DFT results

- fcc Li: AM05 ν (Hill average) 0.289 [measured: Li (Im-3m): Poisson's ratio = 0.3734 (298 K, quasi-isotropic)]
- rock-salt MgSe in Fm-3m: DFT-r2SCAN ν (Hill average) 0.216, isotropic aggregate VP 5.555 km s⁻¹, transverse wave speed cT in a polycrystalline solid 3.342 km s⁻¹, Debye temperature from elastic wave velocities 402.8 K
- antifluorite Li2Se in Fm-3m, no. 225: DFT-PBEsol ν (Hill average) 0.196, isotropic aggregate VP 4.933 km s⁻¹, transverse wave speed cT in a polycrystalline solid 3.033 km s⁻¹, Debye temperature from elastic wave velocities 383.6 K
- rock-salt ScSb: DFT-PBEsol ν (Hill average) 0.275, isotropic aggregate VP 4.657 km s⁻¹, transverse wave speed cT in a polycrystalline solid 2.595 km s⁻¹, Debye temperature from elastic wave velocities 296.2 K
- cubic BAs in F-43m, at 8 GPa: DFT-PBEsol ν (Hill average) 0.182, isotropic aggregate VP 8.034 km s⁻¹, transverse wave speed cT in a polycrystalline solid 5.007 km s⁻¹, Debye temperature from elastic wave velocities 700.8 K [measured: BAs (cubic, F-43m) at ambient pressure: Poisson's ratio = 0.22; BAs (zincblende, F-43m) at ambient pressure: Debye temperature = 800 K]
- rock-salt RbH in Fm-3m, no. 225: DFT-PBEsol ν (Hill average) 0.205, isotropic aggregate VP 2.984 km s⁻¹, transverse wave speed cT in a polycrystalline solid 1.817 km s⁻¹, Debye temperature from elastic wave velocities 201.7 K
- β-CsCl: DFT-PBEsol ν (Hill average) 0.303, isotropic aggregate VP 2.643 km s⁻¹, transverse wave speed cT in a polycrystalline solid 1.405 km s⁻¹, Debye temperature from elastic wave velocities 135.4 K [measured: CsCl (CsCl structure, Pm-3m): longitudinal speed of sound = 2.839 km/s (polycrystal, derived from elastic constants and density, VRH average), Debye temperature = 168 K (0 K, from elastic constants, low-temperature limit); CsCl (CsCl type, Pm-3m): transverse speed of sound = 1.594 km/s (286 K, Hill average from single-crystal constants, ultrasonic pulse); CsCl (cubic, Pm-3m): Poisson's ratio = 0.27 (polycrystal, 293 K)]
- CsAu intermetallic in Pm-3m, no. 221: DFT-r2SCAN ν (Hill average) 0.256, isotropic aggregate VP 1.882 km s⁻¹, transverse wave speed cT in a polycrystalline solid 1.078 km s⁻¹, Debye temperature from elastic wave velocities 105.0 K [measured: Debye temperature = 72 K (CsCl type, 4.2 K, from recoil-free fraction relative to metallic Au, at 1 bar, 197Au Mössbauer spectroscopy)]
- B1 SrTe: DFT (LDA) ν (Hill average) 0.249, isotropic aggregate VP 3.719 km s⁻¹, transverse wave speed cT in a polycrystalline solid 2.150 km s⁻¹, Debye temperature from elastic wave velocities 217.8 K
- half-Heusler NbRuSb in F-43m, no. 216: DFT-PBEsol ν (Hill average) 0.331, isotropic aggregate VP 5.542 km s⁻¹, transverse wave speed cT in a polycrystalline solid 2.787 km s⁻¹, Debye temperature from elastic wave velocities 348.0 K
- zinc-blende GaSb, at a pressure of 6 GPa: DFT-PBEsol ν (Hill average) 0.314, isotropic aggregate VP 4.494 km s⁻¹, transverse wave speed cT in a polycrystalline solid 2.339 km s⁻¹, Debye temperature from elastic wave velocities 263.1 K [measured: GaSb (F-43m) at ambient pressure: Poisson's ratio = 0.248 (isotropic average of measured elastic constants), longitudinal speed of sound = 4.3 km/s, transverse speed of sound = 2.52 km/s, Debye temperature = 266 K]
- alpha-Sn in Fd-3m: DFT-PBEsol ν (Hill average) 0.280, empirically estimated Vickers hardness 3.287 GPa, isotropic aggregate VP 3.545 km s⁻¹, transverse wave speed cT in a polycrystalline solid 1.960 km s⁻¹, Debye temperature from elastic wave velocities 199.2 K [measured: Debye temperature = 210 K (gray, calorimetric, low-temperature limit); Sn (I41/amd): Vickers hardness = 5 kgf/mm² (typical value), longitudinal speed of sound = 3.32 km/s (298 K), transverse speed of sound = 1740 m/s, or 1.74 km/s; Sn (tetragonal, I41/amd): Poisson's ratio = 0.33 (298 K)]
- rock-salt TlCl: DFT-r2SCAN ν (Hill average) 0.363 [measured: TlCl (CsCl type, Pm-3m): Poisson's ratio = 0.324 (298 K, Hill average from single-crystal constants, ultrasonic pulse)]
- zinc-blende AlAs in F-43m, no. 216, under uniaxial strain of -0.5% in the [001] direction: DFT-PBEsol ν (Hill average) 0.270, isotropic aggregate VP 5.827 km s⁻¹, transverse wave speed cT in a polycrystalline solid 3.271 km s⁻¹, Debye temperature from elastic wave velocities 381.9 K [measured: unstrained AlAs (F-43m): longitudinal speed of sound = 5.7 km/s (approximate, derived from GaAs/AlAs superlattice line frequencies with elastic model, along growth axis, Raman folded acoustic phonons), Debye temperature = 416 K (single crystal); unstrained AlAs (zincblende, F-43m): Poisson's ratio = 0.3]
- B2 ScZn in Pm-3m: DFT-PBEsol ν (Hill average) 0.261, isotropic aggregate VP 5.372 km s⁻¹, transverse wave speed cT in a polycrystalline solid 3.054 km s⁻¹, Debye temperature from elastic wave velocities 385.6 K
- NaCl-type BaS, +1% equibiaxial strain in (001): DFT-PBEsol ν (Hill average) 0.255, isotropic aggregate VP 4.213 km s⁻¹, transverse wave speed cT in a polycrystalline solid 2.417 km s⁻¹, Debye temperature from elastic wave velocities 250.7 K
- diamond-cubic Ge in Fd-3m: DFT-PBEsol ν (Hill average) 0.213, isotropic aggregate VP 4.989 km s⁻¹, transverse wave speed cT in a polycrystalline solid 3.011 km s⁻¹, Debye temperature from elastic wave velocities 349.5 K [measured: Poisson's ratio = 0.27 (298 K), longitudinal speed of sound = 5.41 km/s, transverse speed of sound = 3.18 km/s (298 K, quasi-isotropic), Debye temperature = 374 K]
- rock-salt NaI: DFT (LDA) ν (Hill average) 0.281, isotropic aggregate VP 2.946 km s⁻¹, transverse wave speed cT in a polycrystalline solid 1.626 km s⁻¹, Debye temperature from elastic wave velocities 172.2 K [measured: Poisson's ratio = 0.27 (cubic, polycrystal, 293 K), longitudinal speed of sound = 2.72 km/s (298 K), transverse speed of sound = 1.518 km/s (NaCl structure, polycrystal, derived from elastic constants and density, VRH average), Debye temperature = 164 K (cubic, single crystal)]
- TaTiMo2 intermetallic in P2/m, no. 10: DFT-PBEsol ν (Hill average) 0.366, isotropic aggregate VP 5.205 km s⁻¹, transverse wave speed cT in a polycrystalline solid 2.391 km s⁻¹, Debye temperature from elastic wave velocities 318.9 K
- AlB2-type TiB2: DFT-r2SCAN ν (Hill average) 0.117, isotropic aggregate VP 11.70 km s⁻¹, transverse wave speed cT in a polycrystalline solid 7.702 km s⁻¹, Debye temperature from elastic wave velocities 1230 K [measured: Poisson's ratio = 0.11 (ceramic, hot pressed), longitudinal speed of sound = 11.3 km/s (ceramic, ultrasonic velocity), transverse speed of sound = 7431 m/s, or 7.431 km/s (ceramic), Debye temperature = 1217 K (from elastic constants, resonant ultrasound spectroscopy)]
- B1 CsBr: DFT-PBEsol ν (Hill average) 0.304, isotropic aggregate VP 2.311 km s⁻¹, transverse wave speed cT in a polycrystalline solid 1.227 km s⁻¹, Debye temperature from elastic wave velocities 113.4 K [measured: CsBr (CsCl structure, Pm-3m): longitudinal speed of sound = 2.464 km/s (polycrystal, derived from elastic constants and density, VRH average); CsBr (CsCl type, Pm-3m): transverse speed of sound = 1.408 km/s (single crystal, 298 K, Hill average of single-crystal constants, ultrasonic pulse); CsBr (Pm-3m): Poisson's ratio = 0.257 (polycrystal, 300 K, Hill average computed from single-crystal elastic constants), Debye temperature = 148.8 K]
- cubic Li3Sb, at a pressure of 4.5 GPa: DFT-PBEsol ν (Hill average) 0.205, isotropic aggregate VP 5.079 km s⁻¹, transverse wave speed cT in a polycrystalline solid 3.094 km s⁻¹, Debye temperature from elastic wave velocities 409.7 K
- K2NaScF6 in Fm-3m, on the lattice of K2NaAlF6: DFT-PBEsol ν (Hill average) 0.308, isotropic aggregate VP 6.385 km s⁻¹, transverse wave speed cT in a polycrystalline solid 3.361 km s⁻¹, Debye temperature from elastic wave velocities 471.3 K
- cubic Laves phase CaPd2: DFT-PBEsol ν (Hill average) 0.323, isotropic aggregate VP 4.686 km s⁻¹, transverse wave speed cT in a polycrystalline solid 2.394 km s⁻¹, Debye temperature from elastic wave velocities 302.8 K